Calculated properties

TaVO5 [P21/m] | AM05 (remark: doubtful) | CBM effective mass 2.76 m0
SiGe [Cm, no. 8], at 1 GPa | PBE | largest Ge–ligand distance in the first coordination shell 2.495 Å | relative change in volume ΔV/V0 -1.425 %
AsAl3B2N6 [P3m1, no. 156] | PET-MAD-S 1.6 (machine-learned potential) | C11 259.9 GPa | C12 225.4 GPa | C13 64.42 GPa | C33 453.0 GPa | C44 -910.7 GPa
neodymium cuprate [I4/mmm, no. 139], +4.5% uniaxial strain along [100] | PBEsol | magnetic moment 0.8 Bohr magnetons per atom
Ni3B [Pnma] | PBEsol | atomic volume 9 Å^3/atom; vs expt.: volume = 9.48 Å³/atom (293 K, diffraction)
lead selenide [I4/mmm, no. 139] | rev-vdW-DF2 (remark: doubtful) | hole effective mass (harmonic mean over directions) 0.118 m0; vs expt.: PbSe (Fm-3m): hole mass = 0.34 m_e (weighted average)
Ni3Sb [Pm-3m, no. 221] | SevenNet-l3i5 (machine-learned potential) | atomic volume 13 Å^3/atom; vs expt.: Ni3Sb (Pmmn): volume = 13.02 Å³/atom (diffraction)
TiHf2NbO8 [Pmmm], -1.2% biaxial strain in the (100) plane | PBEsol | maximum local spin moment 0.287 μB | energy difference ΔE with respect to the unstrained lattice 4.374 meV/atom | mean in-plane stress σ∥ (positive = tensile) -4.593 GPa
InBNAs [R3m, no. 160] | MACE-MPA-0 (machine-learned potential) | C44 12.16 GPa | VRH Poisson's ratio 0.349 | longitudinal wave velocity of the polycrystalline aggregate 4.233 km/s | polycrystalline transverse sound velocity 2.038 km/s | Debye temperature derived from elastic moduli 273.9 K
In4GaBi5 [R3m, no. 160], +1.5% biaxial strain in the (0001) plane | PBE (remark: doubtful) | N(E) within ~0.2 eV of EF 0.141 states/eV per atom
TaC [Fm-3m], on the lattice of VC | r2SCAN | computed band gap Eg 0.0 eV
MoPb2 [P6422], -2.25% uniaxial strain along [1-100], other dimensions held | EAM (force field) | energy difference ΔE with respect to the unstrained lattice 5.908 meV/atom | σ (uniaxial, tension positive) -3.396 GPa
rutile TiO2 [P42/mnm] | LDA | energy relative to the P3121 phase -206.2 meV/atom
Al4Se3S [P3m1, no. 156], +0.8% biaxial strain in the (0001) plane | HSE06@PBE | computed band gap Eg 1.9 eV
W2S3Te [P3m1], -2.4% uniaxial strain along [1-100] | PBE+D3(BJ) | atomic volume 19 Å^3/atom
ZrHfO4 [P4/mmm, no. 123] | PBEsol (remark: doubtful) | hole effective mass (harmonic mean over directions) 0.711 m0
LiSnO3 [P4mm, no. 99] | SevenNet-0 (machine-learned potential) (remark: without LO-TO splitting) | top zone-centre optical mode 654 1/cm
In2AlP2As [I-4m2, no. 119] | LDA | B0 72 GPa
In2PAs [R3m, no. 160], +3% biaxial strain in the (0001) plane, other dimensions held | PBEsol | energy difference ΔE with respect to the unstrained lattice 20.31 meV/atom | mean in-plane stress σ∥ (positive = tensile) 3.803 GPa
Ta2Cr3CN4 [P3m1, no. 156] | MACE-MPA-0 (machine-learned potential) | formation energy per atom -0.5 eV/atom
Fe4Co3Ni [Pmm2, no. 25], -1% biaxial strain in the (010) plane | PBEsol | atomic volume 11 Å^3/atom
zinc-blende gallium bismuthide, at 2 GPa | LDA (remark: without LO-TO splitting) | top zone-centre optical mode 201 1/cm
ReSTe [P-6m2, no. 187], at 4 GPa | PBE+D3(BJ) | relative change in volume ΔV/V0 -6.914 %
RbLiO [P6_3/mmc, no. 194] | optB88-vdW | Debye temperature derived from elastic moduli 372.6 K